Simulation summary

CoAg7 [I4/mmm] by DFT-r2SCAN (remark: not the ground state) → ΔE$_{f}$ 0.13 eV/atom
Zr$_{2}$PtH$_{2}$ [I4/mmm] by vdW-DF2 → ΔE$_{f}$ -0.69 eV/atom
BiSb [R3m] by SevenNet-0 (machine-learned potential) → ΔE$_{f}$ 0.00 eV/atom
Na$_{4}$SrP$_{2}$ [R$\bar{3}$m] by DFT-r2SCAN → ΔE$_{f}$ -0.65 eV/atom
InGa2B2Sb5 [R3m] by BEEF-vdW → ΔE$_{f}$ 0.28 eV/atom
BiSbS$_{3}$ [Pmn2$_{1}$] by DFT (LDA) (remark: doubtful: it includes the strain energy of another functional's geometry) → ΔE$_{f}$ -0.41 eV/atom
ordered ZrHf$_{0.5}$Ti$_{1.5}$O [Imm2] by vdW-DF2 → ΔE$_{f}$ -1.49 eV/atom
SrMgF4 [I41/a] by DFT-r2SCAN → ΔE$_{f}$ -3.97 eV/atom
IrRuGe [P$\bar{6}$2m] by DFT-PBEsol → ΔE$_{f}$ 0.02 eV/atom
BaSrScAsO$_{6}$ [F$\bar{4}$3m] by MACE-MPA-0 (machine-learned potential) → ΔE$_{f}$ -2.74 eV/atom
NbAl3 [P63/mmc] by DFT (LDA) (remark: doubtful: it includes the strain energy of another functional's geometry) → ΔE$_{f}$ -0.24 eV/atom; vs experiment: NbAl3 (I4/mmm): formation enthalpy -28.4 kcal/mol (298 K)
InGa2BAs4 [Cm] by MS1 → ΔE$_{f}$ -0.11 eV/atom
Cu2ZnSnSe4 [I-42m] by MACE-MPA-0 (machine-learned potential) → ΔE$_{f}$ -0.40 eV/atom; vs experiment: Cu2ZnSnSe4 (I-4): formation enthalpy -392 kJ/mol (calorimetry of direct synthesis from the elements)
CuC$_{2}$N$_{2}$S$_{2}$ [C2/m] by r²SCAN+rVV10 → ΔE$_{f}$ 0.19 eV/atom
NbPt [Amm2] by MACE-MPA-0 (machine-learned potential) → ΔE$_{f}$ -0.50 eV/atom
ordered Hg$_{0.25}$Zn$_{0.75}$S$_{0.25}$Te$_{0.75}$ [P3m1] by MACE-MPA-0 (machine-learned potential) → ΔE$_{f}$ -0.42 eV/atom
AuInAg$_{2}$ [P4/mmm] by DFT-r2SCAN → ΔE$_{f}$ -0.03 eV/atom
MgPtRhIn [F$\bar{4}$3m] by DFT-PBEsol → ΔE$_{f}$ -0.59 eV/atom
GaBiTe2 [R-3m] by PET-OMat-S (machine-learned potential) → ΔE$_{f}$ -0.21 eV/atom
Mg$_{4}$AuCu [I422] by DFT (LDA) (remark: doubtful: it includes the strain energy of another functional's geometry) → ΔE$_{f}$ -0.30 eV/atom
Al$_{3}$BN$_{2}$Sb$_{2}$ [Cm] by PET-OMat-S (machine-learned potential) → ΔE$_{f}$ -0.24 eV/atom
SrMgAg [I4/mmm] by DFT-PBEsol → ΔE$_{f}$ -0.22 eV/atom
MgBi$_{2}$O$_{6}$ [C2/m] by r²SCAN+D3(BJ) → ΔE$_{f}$ -1.24 eV/atom
Y$_{6}$NiPdAg$_{4}$ [C2/m] by MACE-MPA-0 (machine-learned potential) → ΔE$_{f}$ -0.42 eV/atom